{"compound": "orthorhombic BaMgTe2O7", "space_group": "No. 40", "system": "uniaxial strain ∥ [100]: -3%", "method": "DFT (PBE)", "atomic volume [Å³ per atom]": 15, "observed": "unstrained BaMgTe2O7 (Ama2): volume 14.04 Å³/atom (296 K, diffraction)"}
{"compound": "PbSi4C3Ge2", "space_group": "R3m", "method": "GFN1-xTB (tight binding)", "atomic volume [Å³ per atom]": 16}
{"compound": "trigonal InAlPSb", "space_group": "No. 156", "method": "DFT (PBE)", "atomic volume [Å³ per atom]": 28}
{"compound": "hP12-WB2", "system": "-0.8% isotropic strain within the (10-10) plane", "method": "PET-OMat-S (machine-learned potential)", "atomic volume [Å³ per atom]": 9, "observed": "unstrained WB2 (P63/mmc): volume 8.91 Å³/atom (diffraction)"}
{"compound": "orthorhombic MoSi", "space_group": "No. 65", "method": "DFT (PBE)", "atomic volume [Å³ per atom]": 14}
{"compound": "gamma-TiCu", "space_group": "No. 129", "system": "+2.25% isotropic strain within the (001) plane", "method": "EAM (force field)", "atomic volume [Å³ per atom]": 15, "observed": "unstrained TiCu (P4/nmm): volume 14.22 Å³/atom (diffraction)"}
{"compound": "AuPSn2O6", "space_group": "Pmm2", "method": "DFT (PBEsol)", "atomic volume [Å³ per atom]": 14}
{"compound": "tetragonal Sr2CaTi3O9", "space_group": "No. 123", "method": "DFT (PBEsol)", "atomic volume [Å³ per atom]": 12}
{"compound": "monoclinic TiNb5W2C4", "space_group": "No. 6", "system": "uniaxial strain ∥ [001]: +1.6%", "method": "PET-MAD-S 1.6 (machine-learned potential)", "atomic volume [Å³ per atom]": 14}
{"compound": "orthorhombic In2GaN2As", "space_group": "No. 44", "method": "DFT (PBEsol)", "atomic volume [Å³ per atom]": 18}
{"compound": "GeO2", "space_group": "P6322", "method": "PET-OMat-S+D3(BJ) (machine-learned potential)", "atomic volume [Å³ per atom]": 18, "observed": "GeO2 (P42/mnm): volume 9.21 Å³/atom (diffraction)"}
{"compound": "hexagonal TiC", "space_group": "No. 194", "method": "DFT (PBEsol)", "atomic volume [Å³ per atom]": 12, "observed": "TiC (Fm-3m): volume 10.13 Å³/atom (diffraction)"}